{"compound": "rhombohedral ZnMnF6", "space_group": "R-3", "method": "HSE", "calculated least direct gap [eV]": 4.86, "density [g/cm³]": 3.89, "energy above competing phases [meV/atom]": -80}
{"compound": "cubic Sr2FeAlO6", "space_group": "Fm-3m", "system": "neutral missing aluminum atom (V_Al)", "method": "r²SCAN", "change of the net moment by a vacancy [μB]": 0.89}
{"compound": "tetragonal Hf2TiN3", "space_group": "I4/mmm", "system": "(001) facet", "method": "RPBE", "adsorption energy of H by RPBE [eV]": -0.07}
{"compound": "hexagonal GdPt2Sn", "space_group": "P63/mmc", "method": "r²SCAN", "density [g/cm³]": 13.50, "energy above competing phases [meV/atom]": -18, "cohesive energy [eV/atom]": 5.69, "states at Fermi level [per eV per atom]": 0.45}
{"compound": "alpha-Zn2SiO4", "method": "r²SCAN", "bulk modulus [GPa]": 138}
{"compound": "cubic LuRh3C", "space_group": "Pm-3m", "system": "(100) facet", "method": "r²SCAN", "surface energy [J/m²]": 1.92}
{"compound": "h-ZrRuAs", "method": "r2SCAN+rVV10", "volume [Å³ per atom]": 16.3}
{"compound": "hexagonal CaAcIn", "space_group": "P63/mmc", "system": "(10-10) facet", "method": "r²SCAN", "work function [eV]": 3.12}
{"compound": "MnPtAl", "space_group": "P63/mmc", "system": "(11-20) surface", "method": "r²SCAN", "work function [eV]": 4.74}
{"compound": "monoclinic Hf2Te", "space_group": "C2/m", "method": "GGA-PBEsol", "bulk modulus [GPa]": 88}
{"compound": "tetragonal La2ReO5", "space_group": "I4/m", "method": "GGA-PBEsol", "formation energy [eV per atom]": -2.88}
{"compound": "tetragonal Fe3Pt4Ag", "space_group": "P4/mmm", "method": "r²SCAN", "shear modulus [GPa]": 68, "Young's modulus [GPa]": 183}
{"compound": "rhombohedral GdBiS3", "space_group": "R3c", "method": "r²SCAN", "formation energy [eV per atom]": -1.35}
{"compound": "tetragonal Ti5Si4", "space_group": "P41212", "method": "GGA-PBEsol", "formation energy [eV per atom]": -0.86, "measured": "formation enthalpy -683 kJ/mol, or -0.786 eV/atom (mass spectrometry)"}
{"compound": "Sr3Hg2Sn3", "space_group": "Cmcm", "method": "r²SCAN", "calculated band gap [eV]": 0.00}
{"compound": "MnPdGe", "space_group": "P-62m", "system": "(10-11) surface", "method": "RPA, on RPBE's structures", "adsorption energy of H in the RPA [eV]": -0.14}
{"compound": "chalcopyrite CuGaSe2", "space_group": "I-42d", "system": "(110) facet", "method": "r2SCAN+rVV10", "ionization potential [eV]": 5.30}
{"compound": "Nb5Pt3", "space_group": "Cmmm", "method": "r²SCAN", "net magnetic moment [μB per atom]": 0.00}
{"compound": "tetragonal CuInSnS4", "space_group": "P4122", "method": "r²SCAN", "net magnetic moment [μB per atom]": 0.00}
{"compound": "tetragonal ZrGa", "space_group": "I41/amd", "method": "r²SCAN", "shear modulus [GPa]": 83, "Young's modulus [GPa]": 203}
{"compound": "tetragonal Cu3GeSe4", "space_group": "I-42m", "method": "r²SCAN", "density [g/cm³]": 5.70, "energy above competing phases [meV/atom]": -15, "cohesive energy [eV/atom]": 3.52, "states at Fermi level [per eV per atom]": 0.52}
{"compound": "B-Gd2O3", "system": "(401) facet", "method": "r²SCAN", "surface energy [J/m²]": 0.99}
{"compound": "triclinic Li2MgVSi5O13", "space_group": "P-1", "method": "r²SCAN", "formation energy [eV per atom]": -2.85}
{"compound": "B2 SrCd", "method": "r²SCAN", "formation energy [eV per atom]": -0.34}
{"compound": "USb", "space_group": "Pm-3m", "system": "(221) surface", "method": "r²SCAN", "surface energy [J/m²]": 0.75}
{"compound": "La2FeO5", "space_group": "P21/c", "method": "HSE", "net magnetic moment [μB per atom]": 0.00}
{"compound": "cubic In8BiAs7", "space_group": "F-43m", "method": "r2SCAN+rVV10, from the elastic constants", "longitudinal sound speed of a polycrystal [km/s]": 3.93, "shear sound speed of a polycrystal [km/s]": 2.11, "Debye temperature from the elastic constants [K]": 225}
{"compound": "hexagonal SrAg5", "space_group": "P6/mmm", "method": "r2SCAN+rVV10", "formation energy [eV per atom]": -0.16}
{"compound": "hexagonal Lu2CoAl3", "space_group": "P63/mmc", "system": "(10-10) facet", "method": "r²SCAN", "work function [eV]": 3.40}
{"compound": "Ni5SiP", "space_group": "P4/mmm", "method": "r²SCAN", "shear modulus [GPa]": 89, "Young's modulus [GPa]": 236}
{"compound": "orthorhombic HgBe2Se3", "space_group": "Fdd2", "method": "r2SCAN+rVV10", "density-of-states mass of the electrons [mₑ]": 0.23, "density-of-states mass of the holes [mₑ]": 1.08, "electrons' least distance to the next band, among the states near their edge [eV]": 0.40, "electron mass in the lightest direction [mₑ]": 0.17, "electron mass in the heaviest direction [mₑ]": 0.30, "distance from the electrons' edge to the other spin's [eV]": 0.00}
{"compound": "orthorhombic ZrNiSb", "space_group": "Pnma", "method": "r²SCAN", "net magnetic moment [μB per atom]": 0.00}